How well do first-principles methods describe Fe2O3 (Ia-3)?

Highest zone-center phonon (calculated without LO-TO splitting): lab: 635 cm⁻¹ (powder, Raman) | calculated: SevenNet-0 (machine-learned potential) 519.1 cm⁻¹; r²SCAN+U 663 cm⁻¹; r2SCAN 655.3 cm⁻¹
Lattice constant a: lab: 9.4 Å (β) | calculated: r2SCAN 9.448 Å
Band gap: lab: 1.9 eV (β) | calculated: PBEsol+SOC 0.00 eV; LAK 0.74 eV; HSE06 3.08 eV; AM05 0.00 eV; r²SCAN+U 2.12 eV; r2SCAN 0.39 eV; LDA 0.00 eV; OFR2 0.00 eV; PBEsol+DMFT 3.79 eV